Computed values

Li6SiWTe8 [P-42m] by DFT-PBE => volume 36.5 Å³ per atom
B4 magnesium monoxide, +2.25% biaxial strain in the (0001) plane by DFT-PBEsol (remark: doubtful: it relaxed to a cell whose proportions differ from the given one's by over 8%) => energy relative to the unstrained cell -26.54 meV/atom, mean in-plane stress, positive in tension -10.97 GPa
ordered CdS0.5Se0.25Te0.25 [P3m1] by DFT-PBE => elastic constant C44 12.61 GPa, Poisson's ratio (Hill average) 0.354, longitudinal speed of sound in a polycrystal 3.562 km/s, transverse speed of sound in a polycrystal 1.694 km/s, elastic Debye temperature 183.8 K
zincblende tantalum(IV) carbide by WC => density of states within about 0.2 eV of the Fermi level 0.362 states/eV per atom, mean Fermi velocity 6.906 10⁵ m/s
Ta3SbO10 [Pmm2] by HSE06@PBE => calculated band gap 2.51 eV
Ga6P5As [P-4m2], -0.5% uniaxial strain along [100] by GLLB-SC (remark: doubtful) => electron effective mass 0.32 electron masses
alpha-zirconium [P63/mmc], +1% biaxial strain in the (10-10) plane by DFT-PBE => lattice constant c 5.224 Å, density 6.399 g/cm³, mean distance to the nearest neighbour 3.207 Å, shortest distance from Zr to its first shell of neighbours 3.207 Å, longest distance from Zr to its first shell of neighbours 3.265 Å, strain normal to the (10-10) plane -0.871 %; vs lab value: unstrained Zr (P63/mmc): density 6570 kg/m³ (300 K); unstrained Zr (hcp, P63/mmc): a = 3.22, c = 5.12 Å (298 K)
YScN2 [P3m1] by MACE-MPA-0 (machine-learned potential) => bulk modulus 185 GPa
TlBiS2 [R-3m] by DFT-r2SCAN => volume 27.2 Å³ per atom; vs lab value: volume 26.59 Å³/atom (295 K, diffraction)
NiCuAl2 [P4/mmm], +1% biaxial strain in the (001) plane by DFT-PBE (remark: without LO-TO splitting) => highest zone-center phonon 350 cm⁻¹
molybdenum mononitride [I4/mmm] by optB88-vdW => density of states within about 0.2 eV of the Fermi level 0.489 states/eV per atom, energy relative to the P63mc structure 271.5 meV/atom
ordered K0.5Li0.5BiO3 [R32], at 12 GPa by DFT-PBEsol => calculated band gap 0.47 eV
ordered In0.75Ga0.25Te0.25Se0.75 [P3m1], -2.4% uniaxial strain along [1-100] by PBE+D3(BJ) => mean transverse strain 0.673 %
Re2AgGa [P4/mmm], at 2 GPa by DFT-PBEsol => volume 14.6 Å³ per atom
CoAgAl6 [P-6m2] by RPBE => volume 16.5 Å³ per atom
PtGa2 [Fm-3m], on the lattice of PtSn2 by DFT-PBE => bulk modulus 12 GPa
WMoS4, sheet, -0.75% uniaxial strain in its plane, at right angles to a shortest lattice vector by DFT-PBEsol => hole mass (harmonic mean over directions) 0.493 m_e, energy relative to the unstrained cell 0.779 meV/atom, uniaxial stress, positive in tension -1.079 N/m
fcc copper by TPSS => density of states within about 0.2 eV of the Fermi level 0.294 states/eV per atom, mean Fermi velocity 11.09 10⁵ m/s, Drude plasma energy (mean over directions) 9.131 eV, resistivity times mean free path, ρλ (mean over directions) 6.583 10⁻¹⁶ Ω m²; vs lab value: plasma energy 8.76 eV (Drude fit to optical data)
CoAl2O4 [Fd-3m], +2.4% biaxial strain in the (001) plane by PBE+U => largest spin moment on one atom 2.728 μB; vs lab value: unstrained CoAl2O4 (spinel, Fd-3m): ordered moment 1.9 μB (for Co, collinear, along [001])
SrMg2 [I4/mmm] by DFT-r2SCAN (remark: doubtful: it includes the strain energy of another functional's geometry) => formation energy -0.01 eV per atom; vs lab value: SrMg2 (MgZn2 type (C14), P63/mmc): formation enthalpy -21.3 kJ/mol (298 K)
WMoSe4, sheet, +1.6% biaxial strain in its plane by HSE06@PBE => calculated smallest direct gap 1.840 eV
ordered Sc0.5Ga0.5N [P4/mmm], on the lattice of ScInN2 by DFT-PBE => elastic constant C44 121.3 GPa
CaF2 [P42/mnm], +3.6% biaxial strain in the (001) plane by DFT (LDA) => energy relative to the unstrained cell 11.87 meV/atom, mean in-plane stress, positive in tension 3.869 GPa
HfVSe4 [Pc] by DFT-HSE06 => largest spin moment on one atom 1.781 μB